When CdZnSe$_2$ (R3m) is calculated with vdW-DF2, the volume is 28.2 Å³ per atom. We ran r2SCAN+D3(BJ)-ATM+SOC on SrGaInS$_4$ (P4/nbm) and found that its volume is 24.4 Å³ per atom. When CaMgRh$_2$Ge$_2$ (P-3m1) is calculated with r²SCAN, the volume is 18.2 Å³ per atom. We ran PBEsol on SrCa$_2$O$_3$ (P-3m1) and found that its volume is 14.7 Å³ per atom. When CsLi$_2$Cl$_2$I (P2$_1$/m) is calculated with r²SCAN, the volume is 31.7 Å³ per atom. Measurements on unstrained Ca2CuO3 (Immm) find a volume of 12.56 Å³/atom (diffraction). We ran HSE06 on Ca$_2$CuO$_3$ (Immm) (uniaxially strained by +1.5% along [001]) and found that its volume is 12.5 Å³ per atom. When MoGeO$_2$ (C2/m) is calculated with PBEsol (remark: doubtful: it relaxed to a cell whose proportions differ from the given one's by over 8%), the volume is 11.7 Å³ per atom. In the lab, TiRh (P4/mmm) shows a volume of 14.60 Å³/atom (diffraction). When B2 TiRh (Pm-3m) is calculated with r²SCAN, the volume is 14.8 Å³ per atom. When corundum Ir$_2$O$_3$ is calculated with SCAN+rVV10, the volume is 10.9 Å³ per atom. When MgCdZnO$_3$ (P2$_1$/m) is calculated with HSE06, the volume is 10.8 Å³ per atom. We ran LDA on CdHgSe$_2$ (R3m) and found that its volume is 27.7 Å³ per atom. When Y$_2$ScAlN$_4$ (Pmmm) is calculated with MACE-MPA-0+D3(BJ) (machine-learned potential), the volume is 12.4 Å³ per atom. When BaZnGa2Al (I-4m2) (+1% uniaxial strain along [001]) is calculated with PET-MAD-S 1.6 (machine-learned potential), the volume is 22.3 Å³ per atom. We ran PBEsol on Sc$_6$PdAuIn$_4$ (I4/mmm) and found that its volume is 20.6 Å³ per atom. We ran PBEsol on Sn$_2$Ge$_5$Pb (R3m) and found that its volume is 28.0 Å³ per atom. When unstrained As2Te3 (C2/m) is measured, the volume is 28.47 Å³/atom (diffraction). When β-As$_2$Te$_3$ ((0001) biaxial strain, ε = +0.8%) is calculated with rVV10, the volume is 29.7 Å³ per atom. We ran PBEsol on Ag$_2$ZnSiSe$_4$ (Pmn2$_1$) and found that its volume is 23.4 Å³ per atom. When Ta$_4$CN$_3$ (Pmm2) is calculated with MACE-MPA-0 (machine-learned potential), the volume is 11.0 Å³ per atom. Experiment gives SrNiF6 (R-3m) at ambient pressure a volume of 12.02 Å³/atom (diffraction). When SrNiF$_6$ (R-3m) (pressure: 16 GPa) is calculated with PET-OMAD-S (machine-learned potential), the volume is 10.3 Å³ per atom. When HfGaAl (Imma) is calculated with r2SCAN+SOC, the volume is 16.7 Å³ per atom. We ran HSE12s on NbNi$_2$Zn$_3$ (P4/mmm) and found that its volume is 13.2 Å³ per atom. We ran HSE06 on NaLi$_3$Sr$_2$Se$_4$ (Cm) and found that its volume is 24.4 Å³ per atom. When MnPb (P213) is calculated with PBEsol, the volume is 19.4 Å³ per atom. We ran HSE06 on HfAu$_2$Ga (P4/mmm) and found that its volume is 18.3 Å³ per atom.